DFT results

Mn₂Ni₄SiGe (#123) | PBEsol+DMFT | largest long-lived d-shell local moment in the paramagnetic state: 3.291 Bohr magnetons | maximum short-time (τ = 0) d-shell moment: 3.491 Bohr magnetons
Rb₄MoS₄ (#215) | MACE-MPA-0 (machine-learned potential) (remark: without LO-TO splitting) | highest phonon wavenumber at q = 0 (without LO–TO splitting): 307 cm^-1
V₃PbC (#63), under 4 GPa | r2SCAN | N(E) within ~0.2 eV of E_F: 0.604 states/eV per atom
Al₆AsP₅ (#8), -1% strain applied along the [001] axis | GFN1-xTB (tight binding) | volume per atom: 21.3 Å³ per atom
NaSeO₄ (#2) | PBEsol | G_VRH: 13.87 GPa | Hill-averaged Young's modulus: 35.83 GPa | polycrystalline Poisson's ratio ν (Hill average): 0.292 | polycrystalline P-wave velocity: 3.846 km s⁻¹ | polycrystalline transverse sound velocity: 2.085 km s⁻¹
KMgCuO2 (P2/c) | HLE16 | calculated band gap E_g: 2.75 eV
ZnO2 (Pa-3), +1.5% uniaxial strain along [111] | RS-DDH (remark: doubtful: the k-points may have missed a band edge, or a crossing of bands) | calculated band gap E_g: 5.13 eV; vs experiment: ZnO2 (Pa-3): band gap 4.5 eV (nanostructure, optical measurement)
NbMoO₅ (#85), lattice parameters set to VMoO₅ values | mBEEF (remark: doubtful) | N(E) within ~0.4 eV of E_F: 0.344 states/eV per atom